Computed values

Ta5NbN6 (R3, no. 146) by PBEsol -> a-axis lattice constant 5.421 Å, unit-cell parameter c 18.13 Å, density 11.68 g cm⁻³, nearest-neighbor distance averaged over all atoms 1.970 Å, shortest bond length from N to its first coordination sphere 1.967 Å, distance from N to its farthest first-shell neighbor 2.117 Å
tin carbide (P3m1, no. 156) by TASK -> m_h* (harmonic average over directions) 0.213 mₑ
AlCu (R-3m, no. 166), (0001) biaxial strain, ε = -2% by PBEsol -> lattice strain Δd/d_0 of the (0001) planes 0.941 %
Mg4SeTe3 (P3m1), +1.5% biaxial strain in the (0001) plane, other dimensions held by HSE06@PBE -> calculated minimum direct band gap 2.650 eV
ScCu2InO4 (P-3m1, no. 164), +2% axial strain in the [1-100] direction by PW91 (remark: doubtful) -> m_h* (harmonic average over directions) 2.184 mₑ
Na2ClI (R-3m) by LDA -> lowest zone-center optical phonon frequency (negative if imaginary) 85.48 cm-1
ordered MoSe1.5Te0.5 (P3m1, no. 156), (0001) biaxial strain, ε = -1.6% by PET-MAD-S 1.6+D3(BJ) (machine-learned potential) -> energy relative to the unstrained structure 5.646 meV per atom, mean biaxial stress (tension positive) -2.703 GPa
α-copper(I) tetrachloroaluminate, +1% axial strain in the [001] direction by PBEsol -> cell volume per atom 24.0 A^3/atom; vs experimental value: unstrained CuAlCl4 (Pna21): volume = 25.06 Å³/atom (293 K, diffraction)
Si4C3Ge (P-4m2) by PBEsol -> cell volume per atom 12.3 A^3/atom
Hf3NbO8 (I-42m) by r2SCAN (remark: doubtful) -> electronic density of states near the Fermi level (within about 0.4 eV) 0.331 states/eV per atom
Sn4Ge3Si5 (Cm, no. 8), (100) biaxial strain, ε = +3% by SevenNet-l3i5 (machine-learned potential) -> energy relative to the unstrained structure 12.22 meV per atom, mean biaxial stress (tension positive) 2.333 GPa
TiSSe, sheet by GFN1-xTB (tight binding) -> lowest zone-center optical phonon frequency (negative if imaginary) 158.3 cm-1
tetragonal bismuth chloride oxide, +3% axial strain in the [110] direction by PBE+D3(BJ) -> energy relative to the unstrained structure 6.390 meV per atom, uniaxial stress (tension positive) 3.681 GPa
rhombohedral KNbO3 (R3m), +1% uniaxial strain along [0001] by PBE -> a-axis lattice constant 5.726 Å, unit-cell parameter c 7.130 Å, density 4.429 g cm⁻³, nearest-neighbor distance averaged over all atoms 2.070 Å, shortest bond length from Nb to its first coordination sphere 1.890 Å, distance from Nb to its farthest first-shell neighbor 1.890 Å; vs experimental value: unstrained KNbO3 (perovskite type): density = 4.62 g/cm³ (X-ray cell volume)
SrAu2O4 (I41/a, no. 88) by rSCAN -> calculated band gap 1.87 eV
wurtzite CdSe (P63mc) by MACE-MPA-0+D3(BJ) (machine-learned potential) -> shear modulus (VRH average) 11.58 GPa, E_VRH 31.96 GPa, elastic stiffness c11 59.68 GPa, elastic stiffness c12 39.04 GPa, elastic stiffness c13 31.31 GPa, elastic stiffness c33 75.14 GPa; vs experimental value: shear modulus = 15.3 GPa, Young's modulus = 50 GPa, C11 = 74.9 GPa (single crystal, 298 K), C12 = 45.2 GPa (hexagonal, single crystal, constant electric field), C13 = 39.26 GPa (wurtzite, single crystal, 298 K, adiabatic), C33 = 83.6 GPa (hexagonal)
TaNbO5 (Pmm2, no. 25), -0.5% axial strain in the [001] direction by SevenNet-0+D3(BJ) (machine-learned potential) (remark: doubtful) -> cell volume per atom 12.7 A^3/atom
NaZn2 (P6/mmm, no. 191) by PET-OMAD-S (machine-learned potential) -> cell volume per atom 17.9 A^3/atom
Na4TiP2O9 (Cmme) by PET-OMAD-S (machine-learned potential) -> lowest zone-center optical phonon frequency (negative if imaginary) -105.0 cm-1
orthorhombic La2TiO5, biaxially strained by +2% in the (001) plane, cell otherwise fixed by PBEsol -> average electron effective mass 2.28 mₑ
HfCrSb2 (P-3m1, no. 164), (0001) biaxial strain, ε = -1% by PET-OMat-S (machine-learned potential) -> energy relative to the unstrained structure 1.050 meV per atom, mean biaxial stress (tension positive) -0.722 GPa
tin(II) sulfide (Pnma, no. 62), (010) biaxial strain, ε = -2.4% by GW (G0W0 from PBE) -> calculated minimum direct band gap 0.862 eV; vs experimental value: unstrained SnS (orthorhombic, Pnma): smallest direct gap = 1.3 eV
ordered CoGe0.25Si0.75 (R3, no. 146), (0001) biaxial strain, ε = -2.25% by PBE -> lattice strain Δd/d_0 of the (0001) planes 1.903 %
NiCu4 (R-3m, no. 166), -2.4% axial strain in the [0001] direction by WC -> electronic density of states near the Fermi level (within about 0.2 eV) 0.472 states/eV per atom